Ta$_6$AgAu$_3$ (Amm2, no. 38)
functional: DFT-PBEsol
remark: doubtful: it relaxed to a cell whose proportions differ from the given one's by over 8%
calculated E$_g$: 0.0 eV

Ta$_5$Nb$_2$C$_7$ (R$\bar{3}$m, no. 166)
functional: MACE-MPA-0 (machine-learned potential)
bulk elastic modulus: 369 GPa

Ba3Sr2CaPd3Ag3 (C2)
functional: DFT-PBEsol
polycrystalline longitudinal elastic wave velocity v$_l$: 3.040 km/s
polycrystalline transverse sound velocity: 1.627 km/s
Debye temperature from elastic constants: 175.9 K

Ni3AsS (Pmc21)
functional: DFT-PBEsol
DOS near E$_F$ (about ±0.2 eV): 0.701 states/eV per atom
arithmetic mean of the Voigt and Reuss shear moduli: 23.59 GPa
modulus of elasticity (Hill average): 67.08 GPa
Poisson's ratio (Voigt–Reuss–Hill average): 0.422
polycrystalline longitudinal elastic wave velocity v$_l$: 5.004 km/s
polycrystalline transverse sound velocity: 1.839 km/s

Hf2In5 (P4/mbm), (100) surface, 15.3 Å film
functional: DFT (r2SCAN)
mean NN distance: 2.990 Å
film thickness (nucleus to nucleus): 14.48 Å
smallest interatomic separation: 2.839 Å

Ta$_2$VN$_3$ (P$\bar{6}$m2, no. 187), neutral interstitial boron atom ($\mathrm{B_{i}}$), 24 atoms per supercell
functional: DFT (r2SCAN)
DOS near E$_F$ (about ±0.4 eV): 0.322 states/eV per atom

Ag$_3$Cu$_7$ (P4/mmm, no. 123)
functional: r2SCAN+rVV10
E$_f$: 0.0 eV per atom

Ba$_2$Al (C2/m, no. 12)
functional: PET-OMAD-S (machine-learned potential)
E$_f$: -0.1 eV per atom

Y$_2$Sc$_2$Ge$_2$N (I4/mmm, no. 139), neutral interstitial carbon atom ($\mathrm{C_{i}}$), 35 atoms per supercell
functional: WC
DOS near E$_F$ (about ±0.4 eV): 0.498 states/eV per atom

NaLiSiH$_6$ (P312, no. 149), neutral lithium monovacancy ($\mathrm{V_{Li}}$), 72 atoms per supercell
functional: DD-RSH-CAM
calculated max. energy gap near E$_F$: 3.149 eV
calculated energy of the lowest unoccupied state relative to the highest occupied state: 0.000 eV
net μ$_{spin}$ per cell: 1 μ_B
highest spin magnetic moment among all atomic sites: 0.052 μ_B

SrIrO$_3$ (P6$_3$mc, no. 186)
functional: rVV10
DOS near E$_F$ (about ±0.4 eV): 0.468 states/eV per atom

Ge6SSe4Te (P1), neutral Se-on-Ge antisite (site 6 of 6), 24-atom cell, from the pure elements
functional: DFT (r2SCAN)
remark: doubtful: it relaxed to a cell whose proportions differ from the given one's by over 8%
defect formation enthalpy ΔH$_f$: 1.3 eV

TiRh8 (I4/mmm)
functional: DFT (r2SCAN)
DOS near E$_F$ (about ±0.4 eV): 1.186 states/eV per atom

D024 ZrPt3 (P63/mmc), (0001) surface, 11.5 Å film
functional: r2SCAN+D3(BJ)+SOC
E$_{vac}$ − E$_F$: 5.0 eV

NbAuAl(11$\bar{2}$0) (P$\bar{6}$m2, no. 187), 13.1 Å thick film
functional: MS-B86bl
DOS near E$_F$ (about ±0.2 eV): 0.572 states/eV per atom

WC-type zirconium monotelluride, substitutional calcium impurity at the zirconium site ($\mathrm{Ca_{Zr}}$), 1/18 substitution
functional: BLYP
remark: doubtful: it includes the strain energy of another functional's geometry
substitution energy E$_{sub}$: -0.8 eV

Na2IrO4 (C2/m), (001) surface, 5.2 Å film
functional: TASK
net magnetic moment μ: 0.1 μB per atom

Hf$_4$TiC$_2$N$_3$ (Immm, no. 71), substitutional chlorine impurity at the carbon site ($\mathrm{Cl_{C}}$), 1/6 substitution
functional: AM05
DOS near E$_F$ (about ±0.4 eV): 0.332 states/eV per atom

GaAl$_3$PSb$_3$ (R3m, no. 160)
functional: DFT (r2SCAN)
cell parameter a: 4.250 Å
c-axis lattice parameter: 41.63 Å
mass per unit volume: 4.184 g/cm3
mean NN distance: 2.554 Å
smallest interatomic separation: 2.367 Å

TiMnSb(100) (Pnma, no. 62), 13.4 Å thick film
functional: r2SCAN+rVV10
remark: doubtful
calculated E$_g$: 0.0 eV

Cu3SbS4 (Pmn21), N substituting for S (site 2 of 3), 1 in 16
functional: DFT (r2SCAN)
cell parameter a: 7.479 Å
lattice constant b: 6.479 Å
c-axis lattice parameter: 6.200 Å
⟨d$_{NN}$⟩ (dopant site, 4-fold coordination): 1.978 Å
change in cell volume per atom: -2.967 %

Pb$_5$S$_2$Se$_3$ (C2/m, no. 12), neutral lead-on-sulfur antisite defect ($\mathrm{Pb_{S}}$), supercell size: 30 atoms, reference: pure elements
functional: PET-OMAD-S (machine-learned potential)
defect formation enthalpy ΔH$_f$: 2.5 eV

Pd$_5$Zn (P$\bar{6}$2m, no. 189)
functional: MS-B86bl
remark: doubtful: it includes the strain energy of another functional's geometry
E$_f$: -0.2 eV per atom

IrCoPbO$_6$ (P$\bar{3}$1m, no. 162)
functional: MS1
net magnetic moment μ: 0.1 μB per atom

Cr$_3$Pt$_3$Au$_2$ (Cmmm, no. 65)
functional: DFT (r2SCAN)
remark: not the ground state; doubtful: the cell and its end members may not have kept one structure
mixing enthalpy with respect to Cmmm Cr$_3$Pt$_5$ and Cmmm Cr$_3$Au$_5$: 41.51 meV per atom

Rh$_3$Co$_4$(11$\bar{2}$0) (R$\bar{3}$m, no. 166), 3.9 Å thick film
functional: DFT (r2SCAN)
surface energy per unit area: 2.4 J/m2

Mg$_3$La$_4$Zn (P4/mmm, no. 123), neutral magnesium monovacancy ($\mathrm{V_{Mg}}$) (8-fold site), 32 atoms per supercell
functional: DFT (r2SCAN)
DOS near E$_F$ (about ±0.4 eV): 1.037 states/eV per atom

Ca4La (R-3m), (11-20) surface, 7.6 Å film
functional: hybrid DFT (HSE06)
calculated E$_g$: 0.0 eV

InP (indium monophosphide) (P4$_2$/mnm, no. 136)
functional: hybrid DFT (HSE06)
E$_f$: -0.3 eV per atom
expt.: InP (F-43m): formation enthalpy -75 kJ/mol (298 K, thermochemical tables)

Ti$_3$PdAl$_2$, slab cut parallel to the (100) plane, film thickness ca. 10 Å, Miller indices {110} in the underlying tetragonal lattice, In substitution at the outermost Al positions
functional: DFT-PBEsol
net magnetic moment μ: 0.1 μB per atom

Pt$_2$PdSe$_6$ (P$\bar{3}$1m, no. 162)
functional: r2SCAN+D3(BJ)
average volume per atom: 20 Å³ per atom

FeGaGe (Fddd, no. 70)
functional: DFT (r2SCAN)
DOS near E$_F$ (about ±0.4 eV): 0.423 states/eV per atom
spin polarisation near the Fermi level: -14.18 %
highest spin magnetic moment among all atomic sites: 1.805 μ_B